Calculated properties

r²SCAN gives GaAl3As3Sb [P3m1] (+2.4% biaxial strain in the (0001) plane, other dimensions held) a lowest q = 0 optical phonon frequency ν_opt (minus sign if imaginary) of 48.77 1/cm.
GGA-PBEsol predicts that MgAsSe2Br [C2/m] has a lowest q = 0 optical phonon frequency ν_opt (minus sign if imaginary) of 39.24 1/cm.
GGA-PBEsol gives BaSrGe [F-43m] a lowest q = 0 optical phonon frequency ν_opt (minus sign if imaginary) of 96.10 1/cm.
r²SCAN gives V4NiPd [Cmmm] (-1.5% biaxial strain in the (001) plane) a lowest q = 0 optical phonon frequency ν_opt (minus sign if imaginary) of 114.2 1/cm.
GGA-PBEsol predicts that Al4P3Bi [R3m] has a lowest q = 0 optical phonon frequency ν_opt (minus sign if imaginary) of 38.35 1/cm.
GGA-PBEsol gives TiSi2-type RuAl2 (at 3 GPa) a lowest q = 0 optical phonon frequency ν_opt (minus sign if imaginary) of 137.2 1/cm.
GGA-PBEsol gives LiCd2GaTe4 [I-42m] (at 6 GPa) a lowest q = 0 optical phonon frequency ν_opt (minus sign if imaginary) of 14.16 1/cm, an average high-frequency dielectric constant of 8.180 and a directionally averaged long-wavelength refractive index of 2.860.
r²SCAN+D3(BJ)-ATM predicts that K2TlTaSe4 [I-42m] has a lowest q = 0 optical phonon frequency ν_opt (minus sign if imaginary) of 39.24 1/cm, an average high-frequency dielectric constant of 5.046, a directionally averaged long-wavelength refractive index of 2.246 and a double refraction (ne − no) of 0.352.
GGA-PBEsol gives Ti4N [Cmmm] a lowest q = 0 optical phonon frequency ν_opt (minus sign if imaginary) of 64.51 1/cm.
GGA-PBEsol predicts that zircon-type BiVO4 (+1.5% uniaxial strain along [001]) has a lowest q = 0 optical phonon frequency ν_opt (minus sign if imaginary) of 64.89 1/cm, a lattice thermal conductivity at 300 K, averaged over x, y and z of 2.067 W/m-K, a lattice thermal conductivity κ⊥ (normal to c) at 300 K of 1.832 W/m-K, a c-axis phonon thermal conductivity κph at T = 300 K of 2.535 W/m-K and a direction-averaged lattice contribution to the thermal conductivity at 300 K with every element isotopically pure of 2.067 W/m-K. Experiment gives unstrained BiVO4 (C2/c) a thermal conductivity of 1.74 W/(m K) (polycrystal, 96% dense, 295 K, laser flash diffusivity with DSC heat capacity).
SevenNet-l3i5 (machine-learned potential) gives ScCoH6 [R-3m] a lowest q = 0 optical phonon frequency ν_opt (minus sign if imaginary) of 113.4 1/cm.
PET-MAD-S 1.6+D3(BJ) (machine-learned potential) gives Ag2CdSnS4 [I-42m] a lowest q = 0 optical phonon frequency ν_opt (minus sign if imaginary) of 31.29 1/cm.
MACE-MPA-0 (machine-learned potential) predicts that CaF2-type NiSi2 has a lowest q = 0 optical phonon frequency ν_opt (minus sign if imaginary) of 262.5 1/cm.
LDA predicts that RbCN [Pmmn] has a lowest q = 0 optical phonon frequency ν_opt (minus sign if imaginary) of 34.56 1/cm, an average high-frequency dielectric constant of 2.220 and a directionally averaged long-wavelength refractive index of 1.490.
HSE gives YRuGe3 [I4mm] a lowest q = 0 optical phonon frequency ν_opt (minus sign if imaginary) of 97.64 1/cm.
PET-OMat-S (machine-learned potential) predicts that Pd2P [Fm-3m] has a lowest q = 0 optical phonon frequency ν_opt (minus sign if imaginary) of 155.4 1/cm.
HSE predicts that Ta3AuZn2 [P4/mmm] has a lowest q = 0 optical phonon frequency ν_opt (minus sign if imaginary) of 73.05 1/cm.
HSE predicts that ScInPbCl6 [P312] (on the lattice of ScInPbBr6) has a lowest q = 0 optical phonon frequency ν_opt (minus sign if imaginary) of -31.89 1/cm.
PET-OMAD-S (machine-learned potential) gives CdHg2Zn2Se5 [R3m] (+3.6% biaxial strain in the (0001) plane) a lowest q = 0 optical phonon frequency ν_opt (minus sign if imaginary) of 19.30 1/cm.
optPBE-vdW predicts that CaCu2SiS4 [I-42m] has a lowest q = 0 optical phonon frequency ν_opt (minus sign if imaginary) of 55.37 1/cm.
GGA-PBEsol predicts that CaHOBr [P63mc] has a lowest q = 0 optical phonon frequency ν_opt (minus sign if imaginary) of 48.63 1/cm, an average high-frequency dielectric constant of 3.338, a directionally averaged long-wavelength refractive index of 1.827 and a double refraction (ne − no) of -0.017.
HSE gives In2Ga2AsSb3 [P-4m2] (on the lattice of In2Al2AsSb3) a lowest q = 0 optical phonon frequency ν_opt (minus sign if imaginary) of 46.03 1/cm.
GGA-PBEsol predicts that ReMoB2 [Amm2] (on the lattice of ReCrB2) has a lowest q = 0 optical phonon frequency ν_opt (minus sign if imaginary) of 200.4 1/cm.
GGA-PBEsol predicts that YCd2PO6 [R-3] has a lowest q = 0 optical phonon frequency ν_opt (minus sign if imaginary) of 63.38 1/cm, an average high-frequency dielectric constant of 4.770, a directionally averaged long-wavelength refractive index of 2.184 and a double refraction (ne − no) of -0.062.